Computed values

MoTiS₄ (space group Cmmm) was studied in r2SCAN meta-GGA, where its volume equals 19.1 Å³/atom.
Within MS2, TiWO₄ (space group I4̄m2) (at the lattice parameters of NbWO₄) is found to have a density of states within about 0.2 eV of the Fermi level of 0.384 states/eV per atom.
Within GGA-PBE, Hg2SeTe (space group P-4m2) is found to have a lowest optical phonon at the zone centre (negative if imaginary) of 14.95 cm⁻¹.
Within DFT-LDA, PbSn₄SeTe₄ (space group I4/mmm) (+1% biaxial strain parallel to (001)) is found to have an energy relative to the unstrained cell of 2.589 meV/atom and a mean in-plane stress, positive in tension of 1.350 GPa.
InGa₂P₃ (space group Imm2) (+2% biaxial strain parallel to (001)) was studied in HSE06@PBE, where its calculated smallest direct gap equals 1.883 eV.
BaAl₄Si₃ (space group P4/mmm) was studied in GGA-PBEsol (remark: doubtful: it includes the strain energy of another functional's geometry), where its formation energy equals -0.12 eV/atom.
ordered Ge₀.₇₅Sn₀.₂₅ (space group P4̄m2) was studied in GGA-PBEsol, where its formation energy equals 0.04 eV/atom.
alpha-WP₂ was studied in GGA-PBEsol, where its formation energy equals -0.48 eV/atom.
Within PET-MAD-S 1.6 (machine-learned potential), ZrTi₂VC₄ (space group Pmmm) is found to have a volume of 10.6 Å³/atom.
Within MACE-MPA-0 (machine-learned potential), Pb₃SnNb₂O₉ (space group P4/mmm) (remark: without LO-TO splitting) is found to have a highest zone-center phonon frequency of 601 cm-1.
Within MACE-MPA-0 (machine-learned potential), RuPtNi2Ge4 (space group Pm) (-1.2% biaxial strain in the (001) plane) is found to have an energy relative to the unstrained cell of 2.508 meV/atom and a mean in-plane stress, positive in tension of -2.242 GPa.
Within MS2, In₂Ga₃AlN₆ (space group Cm) (+2.4% biaxial strain parallel to (100)) is found to have a calculated band gap of 0.91 eV.
Within HSE06 hybrid DFT, a free-standing 2D crystal of Sb₂Te₃ is found to have a calculated band gap of 1.04 eV.
Within GGA-PBEsol, Na₂VCS (space group P6̄m2) is found to have a volume of 19.1 Å³/atom.
La3AlB (space group Pm-3m) (on the lattice of La3AlC) was studied in SCAN, where its density of states within about 0.2 eV of the Fermi level equals 0.930 states/eV per atom.
VFeSb (space group F4̄3m) was studied in DFT-LDA, where its volume equals 15.4 Å³/atom.
Within HSE06@PBE, ordered Cd₀.₅Zn₀.₅Se (space group P6₃mc) (-3% biaxial strain parallel to (0001)) is found to have a calculated smallest direct gap of 1.527 eV. When unstrained Cd0.5Zn0.5Se (alloy, F-43m) is measured, the band gap is 2.1 eV (experimental value quoted from Adachi's 2009 compilation).
CrFeZnTl (space group P4mm) was studied in GGA-PBE (remark: not the ground state), where its net magnetic moment equals 1.39 μB/atom.
Within PBE+D3(BJ), In₄Al₂P₃Sb₃ (space group Cm) (-1.5% biaxial strain parallel to (001)) is found to have a calculated band gap of 0.18 eV.
MoSeTe (space group P-6m2) was studied in rev-vdW-DF2, where its mean electron effective mass equals 0.71 m_e.
Within PET-OMat-S (machine-learned potential), ordered Zr₀.₅Ti₀.₅NiSi₂ (space group Pm) (+4.5% biaxial (010) strain at constant perpendicular cell length) is found to have an energy relative to the unstrained cell of 46.41 meV/atom and a mean in-plane stress, positive in tension of 10.52 GPa.
Within BLYP, ordered CdSn₀.₅Ge₀.₅O₃ (space group R3) (under an applied pressure of 16 GPa) is found to have a calculated band gap of 1.43 eV.
AuPbO₂ (space group P6₃/mmc) (+1.6% [0001] uniaxial strain) was studied in GGA-PBEsol, where its density of states within about 0.2 eV of the Fermi level equals 0.369 states/eV per atom, its energy relative to the unstrained cell equals 1.786 meV/atom and its uniaxial stress, positive in tension equals 1.966 GPa.
zinc-blende CdS (space group F-43m) (+2% uniaxial strain along [111], other dimensions held) was studied in AM05, where its energy relative to the unstrained cell equals 2.929 meV/atom and its uniaxial stress, positive in tension equals 1.819 GPa.
Zr₂CN (space group Fd3̄m) was studied in GGA-PBE, where its formation energy equals -1.39 eV/atom.
GaSe (space group P6₃/mmc) (optimized from the NiAs prototype) was studied in DFT-LDA, where its density of states within about 0.2 eV of the Fermi level equals 0.277 states/eV per atom, its mean Fermi velocity equals 8.532 10⁵ m/s and its energy relative to the P-6m2 structure equals 154.1 meV/atom.
Within GGA-PBE, ordered W₀.₅Mo₀.₅SSe (space group P6̄m2) (remark: doubtful: it includes the strain energy of another functional's geometry) is found to have a formation energy of -0.75 eV/atom.
Within GGA-PBEsol, MgTiO₃ (space group I4/mcm) (at the lattice parameters of MgHfO₃) is found to have a mean distance to the nearest neighbour of 2.095 Å and a mean distance from the Ti site to its 6 nearest neighbours of 2.022 Å.
Within GGA-PBE, Sr2Tl2NP (space group Pmmm) is found to have a density of states within about 0.2 eV of the Fermi level of 0.468 states/eV per atom.
BiSbSeTe₂ (space group Cm) (+1% biaxial strain parallel to (001)) was studied in PBE+D3(BJ), where its longest distance from Se to its first shell of neighbours equals 2.905 Å and its strain normal to the (001) plane equals -0.921 %.
Within GGA-PBE, Li₂ZrTeO₆ (space group R3) (+1.6% biaxial strain parallel to (0001)) (remark: doubtful) is found to have a hole mass (harmonic mean over directions) of 2.249 m_e.
Within PBE0, Sn₂OF₂ (space group C2/m) is found to have a calculated band gap of 3.97 eV.